Calculated properties

Calculations on an atomically thin sheet of PbHgTe2 (P3m1, no. 156) (1L) with LDA yield an ionization energy of 5.46 eV.
With PBE, we obtain for an AlScGaN3(110) slab (I4mm, no. 107) (t_film = 8.6 Å) an ionization energy of 4.08 eV.
Calculations on the (110) surface of rock-salt AgCl (Fm-3m) (21.2 Å film) with PW91 yield an ionization energy of 5.49 eV. In experiments on AgCl (Fm-3m), the ionisation energy is 6 eV (photoemission threshold).
Calculations on a BiSeCl(001) slab (Pnma, no. 62) (t_film = 7.5 Å) with AM05 yield an ionization energy of 5.85 eV.
With PBEsol, we obtain for a (100) film of CsHF2 (about 9 Å thick (on the ordered crystal's own axes)) an ionization energy of 7.46 eV.
With PBE+D3(BJ), we obtain for an atomically thin sheet of ordered GaTe0.5Se0.5 (R3m, no. 160) (2 ML) (remark: doubtful) an ionization energy of 4.83 eV.
Calculations on an atomically thin sheet of BiSbSeS2 with HSE06 (remark: doubtful) yield an ionization energy of 6.38 eV.
With PBE, we obtain for a LaAuO2(11-20) slab (R-3m, no. 166) (t_film = 7.8 Å) an ionization energy of 4.32 eV.
Calculations on an AlNbO4(010) slab (Pbcn, no. 60) (t_film = 5.6 Å) with PBE0 yield an ionization energy of 8.93 eV.
Calculations on an atomically thin sheet of WMoS3Te (Pmn2_1, no. 31) (2 ML) with PBE+D3(BJ) (remark: doubtful) yield an ionization energy of 5.82 eV.
Calculations on a HfZr2S6(11-20) slab (P-3m1, no. 164) (t_film = 7.0 Å) with PBEsol yield an ionization energy of 5.58 eV.
Calculations on the (010) surface of HfZrO4 (Pmmn) (8.9 Å film) with r2SCAN yield an ionization energy of 5.30 eV.
With PBE, we obtain for a monoclinic ZrO2(001) slab (t_film = 10.6 Å) an ionization energy of 7.12 eV.
With PBEsol, we obtain for a GaAl2As3(11-20) slab (P3m1, no. 156) (t_film = 10.0 Å) an ionization energy of 5.21 eV.
Calculations on an ordered Zr0.5Ti0.5S2(010) slab (P2_1/m, no. 11) (t_film = 3.7 Å) with r2SCAN yield an ionization energy of 6.61 eV.
Calculations on an atomically thin sheet of ordered HfSe1.5S0.5 with PBE yield an ionization energy of 5.70 eV.
With r2SCAN, we obtain for a CaBe2As2(11-20) slab (P-3m1, no. 164) (t_film = 7.7 Å) an ionization energy of 4.26 eV.
Calculations on a Br atom occupying a S lattice site (next to 1 Pt and 2 Sn) in a sheet of SnPt2S6 (on 1 of 18 sublattice sites) with r2SCAN yield an ionization energy of 5.50 eV.
With PBEsol, we obtain for a B4N3P(11-20) slab (P3m1, no. 156) (t_film = 5.4 Å) an ionization energy of 5.18 eV.
With HSE06@PBE, we obtain for the (100) surface of β-Ga2O3 (C2/m) (18.2 Å film) an ionization energy of 8.39 eV.
With r²SCANh, we obtain for the (110) surface of rutile TiO2 (P42/mnm) (9.7 Å film) an ionization energy of 8.26 eV. In experiments on it, the ionisation energy is 8 eV ((110) face).
Calculations on a wurtzite AlP(10-10) slab (t_film = 13.4 Å) with BLYP yield an ionization energy of 5.46 eV.
With HSE06@PBE, we obtain for an atomically thin sheet of ordered W0.5Mo0.5Se2 (Pmmn, no. 59) (5 ML) an ionization energy of 4.99 eV.
With PBE, we obtain for an atomically thin sheet of Bi2Sb2S3Te3 (remark: doubtful) an ionization energy of 6.05 eV.